Computed values

According to r²SCAN, a (331) slab of cubic IrPdGa2 intermetallic (space group Fm-3m, #225) has a surface energy σ of 0.89 J m-2.

According to r²SCAN, rhombohedral Al2TiN4H2 (space group R-3m, #166) has a calculated bandgap energy of 1.29 eV.

According to r²SCAN, monoclinic cesium niobium oxide CsNb4O10 (space group Cm, #8) has an elongation of the equilibrium morphology of 1.17, a flatness of the minimum-surface-energy crystal shape of 4.48, a fraction of the Wulff shape covered by the predominant {hkl} family of 68 %, an area-averaged γ of the equilibrium crystal shape (ECS) of 0.26 J m-2, an E_form (5 nm NP) of -2.730 eV atom⁻¹ and a sphericity (Wulff construction) of 0.63.

At the r²SCAN level, PdZn2 (space group P6222) shows a volume per atom of 14.0 Å3/atom.

According to r²SCANh, orthorhombic yttrium tantalum oxide Y3TaO7 (space group C2221, #20) has a formation energy from the elements of -3.74 eV atom⁻¹.

According to r²SCAN, a (100) slab of monoclinic Rh5Bi8 intermetallic (space group C2/m, #12) has a non-dissociative CH4 adsorption energy with the r2SCAN functional of -0.34 eV.

At the r²SCAN level, orthorhombic thorium tantalum nitride ThTaN3 (space group Cmcm, #63) shows a calculated bandgap energy of 0.00 eV.

At the r²SCAN+rVV10 level, rhombohedral Ru2TeS3 (space group R3, #146) shows a volumetric mass density of 7.09 g/cm3, an E_hull (compound itself excluded from the hull) of 100 meV atom⁻¹ and an E_coh of 4.74 eV atom⁻¹.

According to r²SCAN+rVV10, a (110) slab of monoclinic cadmium zinc beryllium sulfide Cd4ZnBe3S8 (space group Pc, #7) has a surface energy σ of 0.66 J m-2.

According to HSE06, orthorhombic zinc beryllium oxide Zn2BeO3 (space group Imm2, #44) has a calculated bandgap energy of 3.56 eV.

According to r²SCANh, triclinic Mg15Sn16GeBP31 (space group P1, #1) has a volume per atom of 24.4 Å3/atom.

According to r²SCAN, a (010) slab of monoclinic yttrium molybdenum oxide Y2Mo3O12 (space group C2/c, #15) has an E_vac − E_VBM of 8.08 eV.

According to r²SCAN+rVV10, orthorhombic potassium silver vanadium selenide K2AgVSe4 (space group Fddd, #70) has a net magnetization of 0.00 Bohr magnetons per atom.

At the r²SCAN level, trigonal zinc titanium vanadium nitride Zn8Ti6V6N9 (space group P-3, #147) shows a volume per atom of 11.2 Å3/atom.

According to r²SCAN, cubic lithium copper titanium telluride LiCu3TiTe4 (space group P-43m, #215) has a formation energy from the elements of -0.54 eV atom⁻¹.

At the r²SCAN level, monoclinic K5Ti3ON5 (space group C2, #5) shows a net magnetization of 0.00 Bohr magnetons per atom.

According to r²SCAN, Mn3FeCo4Sb2 (space group I4/mmm) (remark: the magnetic order is undecided) has a net magnetization of 1.95 Bohr magnetons per atom.

Experiment gives MnSb2O6 (P321) a band gap of 1.78 eV (nanostructure, photoacoustic spectroscopy). According to r²SCAN+U, trigonal MnSb2O6 (space group P321, #150) has a calculated bandgap energy of 1.07 eV.

At the r²SCAN+rVV10 level, triclinic CsSeS3 (space group P1, #1) shows a flatness of the minimum-surface-energy crystal shape of 1.11.

According to r²SCANh, PdIn14Ge6S28 (space group P1) has a formation energy from the elements of -0.57 eV atom⁻¹.

According to r²SCAN+rVV10, against HSE06's band edges, carbon on the nitrogen site in orthorhombic gallium aluminum nitride Ga2AlN3 (space group Cmc21, #36) has a donor ionization energy of 3.38 eV, an acceptor charge transition level referenced to the VBM of 1.23 eV, a deepest defect level measured from the nearest band edge of 1.23 eV, an E_peak of the acceptor emission of 2.23 eV and a classical barrier for nonradiative carrier capture of 2.52 eV.

At the r²SCAN level, a (103) slab of tetragonal Co3RuPd2 intermetallic (space group P4/mmm, #123) (remark: on (103), O next to Co, H to Pd) shows a dissociation barrier of adsorbed H2O (r2SCAN) of 0.80 eV, an E_a(H2O(g) dissociative adsorption, r2SCAN) of 0.18 eV and a r2SCAN transition-state energy for H2O dissociation of 0.18 eV.

At the r²SCAN level, monoclinic rhenium iridium silicide ReIrSi2 (space group P21, #4) shows a bulk elastic modulus of 205 GPa.

At the DD-RSH-CAM with spin-orbit coupling level, monoclinic HgAl2SiO6 (space group C2, #5) shows a calculated DD-RSH-CAM E_g(min. direct) − E_g(fundamental) of 0.08 eV.